Calculations on monoclinic BeSe₂O₅ [C2, monoclinic] with r2SCAN+rVV10 yield a formation energy of -1.3 eV atom⁻¹.
With r2SCAN+U, we obtain for Mg5Fe6O11 [C2] a theoretical density of 4.84 g/cm³ and an energy relative to competing phases of 20 meV per atom.
Calculations on rhombohedral BeSiF₆ [R-3, rhombohedral] with HSE06 yield a net magnetic moment μ of 0.0 μB per atom.
Calculations on orthorhombic MoScLaO₆ [P2₁2₁2, orthorhombic] with r2SCAN+rVV10 yield a formation energy of -3.2 eV atom⁻¹.
Calculations on Li3BeF5 [P-31m] with r2SCAN yield a formation energy of -3.2 eV atom⁻¹.
Calculations on hexagonal BeSrSiO₄ [P6₃, hexagonal] (temperature: 1200) with PET-MAD corrected by r2SCAN, by heating in classical dynamics yield a first structural phase transition temperature (change in average-structure symmetry, MD with a DFT-corrected MLIP) of 488 K.
With r2SCAN, we obtain for monoclinic BiKClF₆ [Cm, monoclinic] a mean atomic volume of 21 Å^3/atom.
With PBE, we obtain for tetragonal Y₂LiB₆ [P4/mbm, tetragonal] a calculated bandgap of 0.0 eV.
With r2SCAN, we obtain for cubic lithium zinc nitride (LiZnN) [F-43m, cubic] an energy released on O₂ uptake of 7.42 eV per molecule and an O₂ uptake by weight in the first reaction step of 9.3 %.
Calculations on triclinic AuZnF₅ [P-1, triclinic] with r2SCAN, from the elastic constants yield a compressional wave speed in the polycrystal of 3.28 km/s, a polycrystalline transverse sound velocity of 1.81 km/s and a ΘD (elastic) of 231 K.
With PBE, we obtain for orthorhombic HgCuSI [Pna2₁, orthorhombic] a formation energy of -0.2 eV atom⁻¹.
With r2SCAN+U, we obtain for Cr3VO6 [R3] a formation energy of -2.4 eV atom⁻¹.
Calculations on hexagonal potassium phosphide (K₃P) [P6₃/mmc, hexagonal] with DD-RSH-CAM yield a calculated bandgap of 1.2 eV.
With r2SCAN, we obtain for monoclinic VNaK₂O₄ [P2₁/m, monoclinic] a calculated bandgap of 4.3 eV.
With r2SCAN, we obtain for monoclinic Sr₃Li₄Si₂N₆ [C2/m, monoclinic] a theoretical density of 3.92 g/cm³ and an E_coh per atom of 4.39 eV atom⁻¹.
Calculations on rhombohedral MoFe₃O₆ [R-3, rhombohedral] with r2SCAN+U yield a formation energy of -1.8 eV atom⁻¹.
With HSE06, we obtain for monoclinic RhPdS₂I₂ [C2/m, monoclinic] a calculated bandgap of 0.6 eV.
With r2SCAN, we obtain for rhombohedral IrNa₂TeO₆ [R3, rhombohedral] a calculated bandgap of 0.5 eV.
With r2SCAN, we obtain for V2WC2 [Cmcm] a formation energy of -0.3 eV atom⁻¹.
With r2SCAN+U, we obtain for orthorhombic FeCs₃Cl₅ [Cmcm, orthorhombic] a mean atomic volume of 32 Å^3/atom.
With r2SCAN, we obtain for orthorhombic RuPtO₄ [Cmmm, orthorhombic] a formation energy of -0.9 eV atom⁻¹.
With r2SCAN+rVV10, we obtain for ZrIBr [R-3m] a calculated monolayer Eg,dir − Eg of 0.60 eV, an ionisation energy of a free-standing layer of 3.76 eV, a vacuum level offset ΔE_vac between the two sides of an isolated layer of 0.42 eV, a calculated band gap shift of the free-standing single layer relative to the bulk of 0.64 eV and a net magnetic moment per unit area of a freestanding monolayer of 0 μB per nm².
Experiment gives IrCeSr2O6 (P21/c) a volume of 14.07 Å³/atom (diffraction). Calculations on double perovskite IrCeSr₂O₆ with PBE yield a mean atomic volume of 14 Å^3/atom.
With r2SCAN, we obtain for Rb2KCdF5 [P4/mmm] a net magnetic moment μ of 0.0 μB per atom.